Computed values

Calculations on Mg5Tb5Gd4Au4 (space group P4/mmm) with PBE+U yield a formation energy of -0.4 eV/atom.
Calculations on B3PAsSb (space group P3m1) with DFT-PBEsol yield a formation energy of 0.1 eV/atom.
With DFT-PBE, we obtain for Hf3SiO8 (space group Cmmm) (remark: doubtful: it includes the strain energy of another functional's geometry) a formation energy of -3.1 eV/atom.
With DFT-PBE, we obtain for orthorhombic lanthanum lutetium tantalum oxide (La2LuTaO7) (space group Cmmm) (remark: doubtful: it includes the strain energy of another functional's geometry) a formation energy of -3.2 eV/atom.
Calculations on orthorhombic calcium strontium tin oxide (CaSrSn2O6) (space group Amm2) with r2SCAN+D3(BJ) (remark: doubtful: it includes the strain energy of another functional's geometry) yield a formation energy of -2.5 eV/atom.
Calculations on cubic Gd-Mn compound GdMn2 (space group F-43m) with DFT-PBEsol (remark: not the ground state) yield a formation energy of 0.2 eV/atom.
Calculations on cubic sodium molybdenum sulfide (NaMoS3) (space group Pm-3m) with DFT-PBEsol (remark: doubtful: it includes the strain energy of another functional's geometry) yield a formation energy of -0.6 eV/atom.
With DFT-PBE, we obtain for SnGeO4 (space group Pmn21) (remark: doubtful: it includes the strain energy of another functional's geometry) a formation energy of -1.5 eV/atom.
With MACE-MPA-0 (machine-learned potential), we obtain for cubic silver aluminum chromium sulfide (AgAlCr4S8) (space group F-43m) a formation energy of -0.7 eV/atom.
In experiments on AlSb (F-43m), the formation enthalpy is -50.4 kJ/mol (298 K, tabulated standard enthalpy). Calculations on zinc-blende aluminum antimonide with DFT-PBEsol yield a formation energy of -0.1 eV/atom.
With DFT (LDA), we obtain for a 2D slab of WMoSeTe3 a formation energy of -0.3 eV/atom.
With SevenNet-l3i5 (machine-learned potential), we obtain for tetragonal lanthanum zinc indium carbide (La6ZnInC2) (space group P4/mmm) a formation energy of -0.3 eV/atom.
Calculations on orthorhombic Ta-Cu-Al compound Ta2CuAl (space group Pmmm) with DFT-PBE (remark: doubtful: it includes the strain energy of another functional's geometry) yield a formation energy of -0.1 eV/atom.
With PET-OMAD-S (machine-learned potential), we obtain for trigonal molybdenum ruthenium nitride (MoRuN2) (space group P3m1) a formation energy of 0.0 eV/atom.
With SevenNet-l3i5 (machine-learned potential), we obtain for monoclinic Sc4O3S3 (space group P2/m) a formation energy of -2.4 eV/atom.
Measurements on SiC (P63mc) find a formation enthalpy of -65.2 kJ/mol (6H, 298 K). With DFT-r2SCAN, we obtain for moissanite-6H (silicon carbide) (started as P63mc (form 2)) (remark: doubtful: it includes the strain energy of another functional's geometry) a formation energy of -0.4 eV/atom.
Calculations on Ga2Al2PSb3 (space group R3m) with DFT-PBE (remark: doubtful: it includes the strain energy of another functional's geometry) yield a formation energy of -0.2 eV/atom.
Calculations on tetragonal barium hafnium zirconium oxide (Ba2HfZrO6) (space group P4/mmm) with DFT-PBE yield a formation energy of -3.3 eV/atom.
In the lab, YTaO4 (P2/c) shows a formation enthalpy of -2067 kJ/mol (M' monoclinic, powder, 298 K, oxide melt solution calorimetry with literature oxide enthalpies). With DFT-r2SCAN, we obtain for M'-YTaO4 (space group P2/c) (remark: doubtful: it includes the strain energy of another functional's geometry) a formation energy of -3.6 eV/atom.
Experimentally, NbO2 (P42/mnm) has a formation enthalpy of -797 kJ/mol (rutile type). Calculations on rutile NbO2 (space group P42/mnm) with DFT-PBEsol (remark: doubtful: it includes the strain energy of another functional's geometry) yield a formation energy of -2.6 eV/atom.
Calculations on tetragonal calcium lead ruthenium oxide (CaPbRu2O6) (space group P4/mmm) with DFT-r2SCAN (remark: doubtful: it includes the strain energy of another functional's geometry) yield a formation energy of -1.6 eV/atom.
Calculations on Fe2Al5Ge5 (space group Cmcm) with DFT-PBE yield a formation energy of 0.0 eV/atom.
With DFT (LDA), we obtain for trigonal In2GaPAs2 (space group P3m1) (remark: doubtful: it includes the strain energy of another functional's geometry) a formation energy of -0.2 eV/atom.
With PET-OMat-S (machine-learned potential), we obtain for hexagonal Ga2CGe (space group P63/mmc) a formation energy of 0.5 eV/atom.